We ran PBEsol, fully quasi-harmonic on ThB2 in P6/mmm and found that its mean linear thermal expansion at 300 K in the full quasi-harmonic approximation by PBEsol is 6.3 10⁻⁶/K.
We ran r2SCAN meta-GGA on B1 K1 O2 in Pnma, #62 and found that its net magnetic moment is 0.00 μB per atom.
When B2 S1 Zr2 in P6̄m2, #187 is calculated with phonons alone in PBEsol, at 300 K, the mean free path of electrons at 300 K is 26.1 nm.
When Be2 Pd2 Sr1 in I4/mmm, #139 is calculated with r2SCAN meta-GGA, the density is 6.19 g/cm³, the cohesive energy is 3.90 eV/atom and the states at Fermi level is 0.271 per eV per atom.
We ran PBEsol, with HSE06's band energies on 2H-PbI₂ in P3̄m1, #164 and found that its momentum relaxation time of holes is 9 fs, its hole mobility from full matrix elements, along the best axis is 24 cm²/(V s), its holes' density-of-states mass on HSE06's bands is 0.58 mₑ, its hole mobility along c, where the crystal is tetragonal, trigonal or hexagonal is 23 cm²/(V s), its size of the Seebeck coefficient with 10¹⁸ holes per cm³, by that model is 420 μV/K and its weighted hole mobility, the mobility times the density-of-states mass to the power 3/2 is 10 cm²/(V s).
We ran r2SCAN+rVV10 on CsInSiS4 in I-4 and found that its net magnetic moment is 0.00 μB per atom.
We ran r2SCAN, harmonic on columbite TiO₂ and found that its lowest optical phonon at Γ (negative if imaginary) by r2SCAN is 147 cm⁻¹, its highest phonon at Γ without the LO shift by r2SCAN is 822 cm⁻¹, its lowest phonon among the waves that double the cell (negative if imaginary) by r2SCAN is 92 cm⁻¹, its most imaginary phonon (negative, or 0 if there is none) by r2SCAN is 0 cm⁻¹, its top of the phonon spectrum by r2SCAN is 850 cm⁻¹ and its mean phonon frequency by r2SCAN is 393 cm⁻¹. When TiO2 (rutile, P42/mnm) is measured, the highest zone-centre phonon is 826 cm⁻¹ (B2g, highest Raman-active mode).
When ordered Cd₀.₂₅Zn₀.₇₅S in P4̄3m, #215 is calculated with HSE06 hybrid DFT, the computed band gap is 2.94 eV. In experiments on Cd0.25Zn0.75S (alloy, P63mc), the band gap is 3.2 eV (film, optical absorption).
We ran r2SCAN+rVV10 on Cl3 H1 K6 in P3m1, #156 and found that its density is 1.56 g/cm³, its energy above competing phases is 33 meV/atom, its cohesive energy is 2.58 eV/atom and its states at Fermi level is 0.15 per eV per atom.
When monoclinic MoO₂ in P2₁/c, #14 is calculated with r2SCAN meta-GGA (remark: the magnetic order is undecided), the largest atomic moment is 0.25 μB, the magnetisation is 0.00 T, the size of the spin polarisation at Fermi level is 0.0 % and the lead of parallel spins over the best other order is -3.1 meV per magnetic atom.
We ran r2SCAN, of the electrons alone, at long wavelengths on Bi2 Cl5 F3 Rb2 in Amm2, #38 and found that its birefringence is 0.272 and its refractive index is 1.847.
We ran HSE06 hybrid DFT on As1 Ga3 In1 P3 in Amm2, #38 and found that its computed least direct gap is 1.40 eV.
We ran r2SCAN meta-GGA on O6 Pt1 Sr4 in R3̄c, #167 and found that its density is 6.52 g/cm³, its energy above competing phases is -83 meV/atom and its cohesive energy is 5.21 eV/atom.
When ordered LiI₀.₄Br₀.₆ in I4/mmm, #139 is calculated with r2SCAN+D4 (remark: without LO-TO splitting), the highest zone-center phonon frequency is 319 cm⁻¹.
When UBe16C9 in P63/mmc is calculated with r2SCAN meta-GGA, the density is 4.25 g/cm³, the energy above competing phases is 22 meV/atom, the cohesive energy is 5.45 eV/atom and the states at Fermi level is 0.06 per eV per atom.
We ran r2SCAN+rVV10 on Sc1 Te2 Tl1 in R3̄m, #166 and found that its formation energy is -1.08 eV per atom.
We ran DFT (PBE) on CaPt3 in Pm-3m and found that its density is 15.07 g/cm³, its energy above competing phases is 183 meV/atom, its cohesive energy is 5.20 eV/atom and its states at Fermi level is 1.10 per eV per atom.
When C2 N2 S2 Sr1 in C2/m, #12 is calculated with TASK, the computed excess of the least direct gap over the band gap in TASK is 0.11 eV.
We ran r2SCAN+rVV10 on Br2 Ca3 H4 in I4/mmm, #139 and found that its density-of-states mass of the electrons is 1.70 mₑ, its electron mass in the lightest direction is 0.57 mₑ, its electrons' distance to the next band at their edge is 1.88 eV, its density-of-states mass of the holes is 2.81 mₑ, its hole mass in the lightest direction is 1.27 mₑ and its holes' distance to the next band at their edge is 1.28 eV.
When Br4 S1 in Pmmn, #59 is calculated with HSE06 hybrid DFT, the computed least direct gap is 1.82 eV.
When I2 N2 Nb1 Ta1 in Pmm2, #25 is calculated with r2SCAN+rVV10, the density is 7.02 g/cm³, the energy above competing phases is 86 meV/atom, the cohesive energy is 5.55 eV/atom and the states at Fermi level is 0.25 per eV per atom.
When Au1 Cr1 S2 in R3̄m, #166 is calculated with r2SCAN meta-GGA, the density-of-states mass of the electrons is 2.12 mₑ, the electron mass in the lightest direction is 0.52 mₑ, the electron mass in the heaviest direction is 0.75 mₑ, the electrons' distance to the next band at their edge is 0.77 eV, the density-of-states mass of the holes is 1.13 mₑ and the hole mass in the lightest direction is 0.49 mₑ.
When B6 Lu1 Ta2 in P6/mmm, #191 is calculated with r2SCAN meta-GGA, the width of the hyperbolic range of photon energy is 0.00 eV, the chroma C* is 4, the lightness L* is 78, the redness a* is -2, the yellowness b* is 3 and the least plasma energy over polarisations is 4.75 eV.
We ran r2SCAN meta-GGA on Gd1 Li1 S2 in R3̄m, #166 and found that its density is 4.53 g/cm³, its energy above competing phases is -32 meV/atom and its cohesive energy is 4.95 eV/atom.
We ran r2SCAN meta-GGA on K1 Nb1 O6 W1 in R3m, #160 and found that its density is 5.63 g/cm³, its energy above competing phases is 42 meV/atom and its cohesive energy is 6.15 eV/atom.
We ran DFT (PBE) on As3 Si1 Zr2 in P4̄m2, #115 and found that its density is 6.45 g/cm³, its energy above competing phases is 1 meV/atom, its cohesive energy is 5.12 eV/atom and its states at Fermi level is 0.29 per eV per atom.
When layered perovskite Sr2MoO4 in I4/mmm is calculated with r2SCAN, for the best-conducting or the mean polarisation, the energy of the lowest plasmon for the best-conducting or the mean polarisation is 0.97 eV.
We ran DFT (PBE) on As1 Cu1 Na1 in P4/nmm, #129 and found that its net magnetic moment is 0.00 μB per atom.
We ran a learned potential, at 300 K with vibrations, on a structure that the potential relaxed and DFT didn't on As3 Rh1 in Im3̄, #204 and found that its volume at 300 K with vibrations by a learned potential is 18.90 Å³ per atom. As measured, it has a volume of 18.86 Å³/atom (diffraction).
When BaLaAgTe3 in Cmcm is calculated with HSE06 hybrid DFT, the computed least direct gap is 1.86 eV.
When ZrMoO2(PO4)2 in P4/n is calculated with r2SCAN+rVV10, the formation energy is -2.61 eV per atom.
When HCN in Imm2, #44 is calculated with HSE06 hybrid DFT, the computed band gap is 7.95 eV.